Crystal; Space group; System; Theory; Volume [Å³ per atom]; lab value
matlockite-type BaFBr; P4/nmm; +2.4% uniaxial strain along [110]; PBEsol; 24.6; unstrained BaFBr (P4/nmm): volume 25.20 Å³/atom (diffraction)
AgCdCu2; P4/mmm; -; PET-OMAD-S (machine-learned potential); 14.7; -
ordered Ga0.5Al0.5N; R3m; +1.5% [11-20] uniaxial strain; SevenNet-0+D3(BJ) (machine-learned potential); 11.0; -
GeN2OSi; P21; biaxially strained by +0.75% in the (100) plane; PBE; 13.3; -
GeTeSe4; Cmmm; -; PBEsol; 26.3; -
CuInSe2; Pmn21; biaxially strained by -2% in the (010) plane; SevenNet-l3i5 (machine-learned potential); 25.1; unstrained CuInSe2 (I-42d): volume 24.29 Å³/atom (diffraction)
CrO12W3; R-3; -; PET-OMAD-S (machine-learned potential); 12.6; -
CuScO2; P4/mmm; -; PBEsol; 10.3; CuScO2 (P63/mmc): volume 12.79 Å³/atom (250 K, diffraction)
ordered PbHf0.5Ti0.5O3; I4/m; biaxially strained by +1.6% in the (001) plane; PBEsol; 13.1; -
MoVS4; P-6m2; -1.6% biaxial strain in the (0001) plane; PBE+D3(BJ); 16.4; -
CrN3NbZr; I4mm; -; PET-OMat-S (machine-learned potential); 10.9; -
ZrTiNbN3; P3m1; -; PBE; 10.9; -
NbCo; Pm-3m; -; PBEsol; 14.0; -
ordered BiSbS1.5Te1.5; Cm; -1.5% [010] uniaxial strain; PBE+D3(BJ); 28.5; -
SrMnV2O7; P21; -; PBE+U; 14.6; -
Pb4SiC3; P3m1; at 2 GPa; rev-vdW-DF2; 20.3; -